First-principles data

HfZr3O8 (R-3m) | DFT-PBE | electron effective mass 0.83 m_0
WMo7N8 (P2/m), +1% biaxial strain in the (100) plane | SevenNet-0 (machine-learned potential) | strain energy per atom 3.677 meV per atom | average in-plane stress (tensile positive) 5.780 GPa
MnCoNi2 (Pmmm), -1% uniaxial deformation along [001] | CHGNet 0.3.0 (machine-learned potential) | mean atomic volume 11.0 Å3/atom
SiH (P-3m1) | r2SCAN+rVV10 | mean atomic volume 16.0 Å3/atom [experiment: volume = 17.15 Å³/atom (diffraction)]